First-principles data

r²SCAN gives Li9Zn2 (#12) a volumetric mass density of 1.675 g/cm3, a mean nearest-neighbour (NN) spacing of 2.789 Å, a unit-cell parameter a of 14.71 Å, a b-axis length of 4.200 Å, a c-axis lattice parameter of 6.445 Å and a conventional unit cell angle β of 105.9 deg.

HSE12s gives VNi2Te6 (#12) a calculated band-gap energy of 0.0 eV.

r2SCAN+D3(BJ) gives C5H13O3P (#14) a shortest bond length from H to its first coordination sphere of 1.012 Å and a maximum first-shell bond length around hydrogen of 1.094 Å.

GGA-PBEsol predicts that Fe2InGa3Se8 (C2) (no spin) has a near-Fermi-level density of states (DOS, window half-width ≈ 0.4 eV) of 0.932 states/eV per atom and a relative energy vs. the run started from ferromagnetic order of 963.1 meV per Fe atom.

MACE-MPA-0 (machine-learned potential) gives VMnGaC (#186) a mean atomic volume of 11 Å^3/atom.

LDA gives VSe (#194) (+2.4% uniaxial strain along [1-100], other dimensions held) (remark: not the ground state) a total magnetic moment per atom of 1.3 μB per atom.

As measured, unstrained Li3Sb (P63/mmc) has a volume of 19.88 Å³/atom (diffraction). PET-MAD-S 1.6 (machine-learned potential) gives hexagonal Li3Sb (P63/mmc) (+1.2% biaxial strain in the (0001) plane) a mean atomic volume of 20 Å^3/atom.

HSE06+D3(BJ) predicts that C12H32N2Se9 (#5) has a bulk modulus B0 of 8 GPa.

LDA gives Hg3ZnSTe3 (R3m) a ΔHf of -0.2 eV atom⁻¹.

r2SCAN+D4 gives Ag2S3 (#166) (at 2.5 GPa) a near-Fermi-level density of states (DOS, window half-width ≈ 0.2 eV) of 0.425 states/eV per atom.

GGA-PBEsol gives MgV2P2O10 (#12) (+1% uniaxial strain along [010]) a mean atomic volume of 12 Å^3/atom.

GGA-PBEsol gives Cu2GeO3 (#44) a mean atomic volume of 12 Å^3/atom.

HSE06 predicts that ζ-Fe2N-type CV2 (at 2.5 GPa) has a near-Fermi-level density of states (DOS, window half-width ≈ 0.4 eV) of 0.341 states/eV per atom.

GGA-PBEsol gives PdAgB2F8 (#164) a ΔHf of -2.1 eV atom⁻¹.

PET-OMat-S (machine-learned potential) predicts that NbAg7 (#225) has a ΔHf of 0.3 eV atom⁻¹.

HSE06 gives ordered Sr0.5Ca0.5SO4 (#148) (+1.6% uniaxial strain along [0001]) a calculated band-gap energy of 8.0 eV.

HSE06 gives Lu2ScAlO6 (#12) (remark: doubtful: it includes the strain energy of another functional's geometry) a ΔHf of -3.5 eV atom⁻¹.

PET-OMat-S (machine-learned potential) predicts that Ag5Ni4 (#139) (remark: without LO-TO splitting) has a highest-frequency Γ mode without LO–TO splitting of 249 cm⁻¹.

MS1 predicts that RaSiCl6 (#148) has a ΔHf of -1.6 eV atom⁻¹.

MACE-MPA-0 (machine-learned potential) predicts that Ir7RhNi2 (P3m1) (-3% uniaxial strain along [0001]) has a mean atomic volume of 14 Å^3/atom.

r²SCAN gives CsBiH (#12) a bulk modulus B0 of 9 GPa.

HSE06 predicts that Ag2PbSnO4 (#187) has a calculated band-gap energy of 0.8 eV.

GGA-PBEsol predicts that NaMgAsO4 (I-4) has a bulk modulus B0 of 45 GPa.

vdW-DF-cx gives C26H12Te8 (#2) (remark: doubtful: it includes the strain energy of another functional's geometry) a ΔHf of 0.4 eV atom⁻¹.

rev-vdW-DF2 predicts that ordered In0.5Ga0.5Se (#156) (remark: doubtful: the gap is so narrow that the bands may be inverted) has an average electron effective mass of 0.06 mₑ.

As measured, TiS2 (C2/m) at ambient pressure has a volume of 39.12 Å³/atom (diffraction). LDA predicts that TiS2 (#166) (at 1 GPa) has a mean atomic volume of 19 Å^3/atom.

r²SCAN predicts that Tl4MnSnF12 (#166) (at 2 GPa) has a total magnetic moment per atom of 0.2 μB per atom.

r²SCAN gives TcCl6 (P-31m) a total magnetic moment per atom of 0.1 μB per atom.

WC predicts that HgGeH6 (#225) has a ΔHf of 0.3 eV atom⁻¹.

GGA-PBEsol gives CaNa2Se2 (#164) a mean atomic volume of 25 Å^3/atom.

MACE-MPA-0 (machine-learned potential) gives NiCd8 (#139) a bulk modulus B0 of 54 GPa.

r²SCAN predicts that Fe2TeSeS2 (Pm) (at 4 GPa) has a maximum first-shell bond length around selenium of 2.551 Å and a volume strain εV of -3.092 %.